At the PBE level, TiN in Fm-3m (on the lattice of ZrN) shows an average DOS within approximately ±0.2 eV of the Fermi level of 0.612 states/eV per atom, a mean magnitude of the group velocity on the Fermi surface of 5.279 10⁵ m/s, a G<sub>VRH</sub> of 75.24 GPa, a Hill Young's modulus E<sub>H</sub> of 171.9 GPa, a second-order elastic constant C<sub>11</sub> of 128.4 GPa and a second-order elastic constant C<sub>12</sub> of 55.82 GPa. Experimentally, unstrained TiN (cubic, Fm-3m) has a shear modulus of 192 GPa and a Young's modulus of 370 GPa.

At the PBEsol level, tetragonal TiCo<sub>2</sub>Al in P4/mmm, No. 123 (-4.5% [001] uniaxial strain, lateral dimensions fixed) shows an average DOS within approximately ±0.2 eV of the Fermi level of 0.703 states/eV per atom, a mean magnitude of the group velocity on the Fermi surface of 2.799 10⁵ m/s, a spin polarization P close to the Fermi level of -0.76 %, a largest local magnetic moment (spin contribution) of 0.305 μ_B and a uniaxial stress (+ tensile, − compressive) of -14.99 GPa. When unstrained TiCo2Al (Fm-3m) is measured, the ordered moment is 0.35 μB (for Co).

According to PBEsol, trigonal CoPd in P-3m1, No. 164 has an average DOS within approximately ±0.2 eV of the Fermi level of 1.217 states/eV per atom, a spin polarization P close to the Fermi level of -57.73 % and a largest local magnetic moment (spin contribution) of 1.933 μ_B. Measurements on CoPd (phase not stated) find an ordered moment of 2 μB (for Co, neutron diffraction).

At the PBEsol level, orthorhombic AuCdIn<sub>8</sub> in C222, No. 21 shows an average DOS within approximately ±0.2 eV of the Fermi level of 0.402 states/eV per atom.